Benchmark for C5H6O3 (P212121)

Volume: calculated: r2SCAN+rVV10 8.6 Å³/atom | measured: 9.58 Å³/atom (240 K, diffraction)